Calculated properties

We ran r²SCAN+D4 on MgHgZnSSe2 (Cc) and found that its V/N is 24.5 Å3/atom.

We ran HSE06 hybrid DFT on In2GaAlP4 (Pm) ([010] axis strained uniaxially by -1%) and found that its V/N is 22.9 Å3/atom.

We ran r²SCAN+rVV10 on Ag2SiTeO6 (R3) and found that its V/N is 12.1 Å3/atom.

When Y2PdAg (P4/mmm) is calculated with PET-OMAD-S (machine-learned potential), the V/N is 21.8 Å3/atom.

We ran HSE06 hybrid DFT on MoSi2-type Ti2Pd (I4/mmm) (-0.75% uniaxial strain along [100]) and found that its V/N is 15.8 Å3/atom. Experimentally, unstrained Ti2Pd (I4/mmm) has a volume of 16.00 Å³/atom (diffraction).

When BeHg3S4 (I-42m) (-1% (001) biaxial strain) is calculated with PET-OMAD-S (machine-learned potential), the V/N is 21.6 Å3/atom.

We ran AM05 on Ga2Al3P2Sb3 (R3m) (under 1.5 GPa) and found that its V/N is 24.8 Å3/atom.

We ran r²SCAN+SOC on Ga2Al2AsBi3 (P3m1) and found that its V/N is 29.8 Å3/atom.

We ran vdW-DF2 on V2TiWS8 (Pmm2) and found that its V/N is 20.1 Å3/atom.

When MoTe2 (Pnnm) is calculated with HSE06 hybrid DFT, the V/N is 23.1 Å3/atom. When MoTe2 (P63/mmc) is measured, the volume is 24.96 Å³/atom (diffraction).

We ran DFT (PBEsol) on CuSiAsO (R3m) and found that its V/N is 15.7 Å3/atom.

We ran DFT (PBEsol) on LaRhPoO6 (P312) and found that its V/N is 14.3 Å3/atom.

We ran DFT (PBEsol) on Ge3Si5 (P-4m2) and found that its V/N is 20.9 Å3/atom.

We ran HSE06 hybrid DFT on CaFeOTe (P21/m) and found that its V/N is 20.7 Å3/atom.

We ran DFT (PBEsol) on Be3Zn2SeTe4 (R3m) ([11-20] axis strained uniaxially by -2.25%) and found that its V/N is 22.9 Å3/atom.

We ran DFT-LDA on BaMg2In2 (I4/mmm) and found that its V/N is 27.9 Å3/atom.